Calculated properties

When BiAlO4 (space group P3_121, trigonal) is calculated with r²SCAN, the mass per unit volume is 5.401 g/cm^3, the ⟨d_NN⟩ is 1.798 Å, the unit cell dimension a is 5.141 Å, the unit-cell edge length c is 12.09 Å and the average distance from the Bi site to its 4 nearest neighbors is 1.992 Å.

Experimentally, ZrSrO3 (Pnma) has a density of 5.48 g/cm³. When ZrSrO3 (space group R-3c, rhombohedral) is calculated with HSE, the mass per unit volume is 5.423 g/cm^3, the ⟨d_NN⟩ is 2.179 Å, the unit cell dimension a is 5.826 Å, the unit-cell edge length c is 14.18 Å and the average distance from the Zr site to its 6 nearest neighbors is 2.091 Å.

We ran r²SCAN on TiSc2B6 (space group P6/mmm, hexagonal) and found that its mass per unit volume is 3.916 g/cm^3, its ⟨d_NN⟩ is 2.004 Å, its unit cell dimension a is 5.381 Å, its unit-cell edge length c is 3.427 Å and its average distance from the Ti site to its 12 nearest neighbors is 2.461 Å.

When La2PdPt (space group Amm2) is calculated with r²SCAN, the mass per unit volume is 9.457 g/cm^3, the ⟨d_NN⟩ is 3.052 Å, the unit cell dimension a is 4.586 Å, the lattice parameter b is 3.988 Å, the unit-cell edge length c is 11.12 Å and the average distance from the Pt site to its 9 nearest neighbors is 3.095 Å.

When MgYCu2 (space group P63/mmc) is calculated with r²SCAN, the mass per unit volume is 5.390 g/cm^3, the ⟨d_NN⟩ is 2.735 Å, the unit cell dimension a is 4.520 Å, the unit-cell edge length c is 8.370 Å and the average distance from the Y site to its 14 nearest neighbors is 3.097 Å.

Measurements on LuRbO2 (R-3m) find a density of 7.6 g/cm³ and a = 3.4, c = 19.15 Å (diffraction). We ran HSE on LuRbO2 (space group R-3m) and found that its mass per unit volume is 6.473 g/cm^3, its ⟨d_NN⟩ is 2.341 Å, its unit cell dimension a is 3.449 Å, its unit-cell edge length c is 21.84 Å and its average distance from the Rb site to its 2 nearest neighbors is 2.540 Å.

We ran HSE on Sc2CdO4 (space group P-42m, tetragonal) and found that its mass per unit volume is 3.820 g/cm^3, its ⟨d_NN⟩ is 2.016 Å, its unit cell dimension a is 4.799 Å, its unit-cell edge length c is 5.028 Å and its average distance from the Sc site to its 4 nearest neighbors is 1.986 Å.

When VBaN2 (space group P4/nmm, tetragonal) is calculated with r²SCAN, the mass per unit volume is 5.915 g/cm^3, the ⟨d_NN⟩ is 2.070 Å, the unit cell dimension a is 3.908 Å, the unit-cell edge length c is 7.949 Å and the mean first-shell distance at the V site is 1.731 Å.